DFT results

Compound; Space group; System; Method; Remark; Result; observed
orthorhombic Pd1 Pt1 Si2 Ti2; Pmn2_1; +2.4% axial strain in the [001] direction; PET-OMat-S (machine-learned potential); -; "strain energy 6.084 meV atom⁻¹; uniaxial stress σ (positive in tension) 5.307 GPa"; -
orthorhombic Al3 Ti1; Pmm2; -; MACE-MPA-0 (machine-learned potential); -; θD^el 487.6 K; Al3 Ti1 (I4/mmm): Debye temperature = 681 K (single crystal, 295 K, from elastic constants, ultrasonic velocities)
Bi2 Sb2 Se1 Te5; -; sheet; HSE06+D3(BJ); -; conduction band minimum below the vacuum level 4.32 eV; -
orthorhombic C1 O5 Sb2; Imm2; -; r²SCAN+D3(BJ); doubtful: it includes the strain energy of another functional's geometry; E_form -1.24 eV per atom; -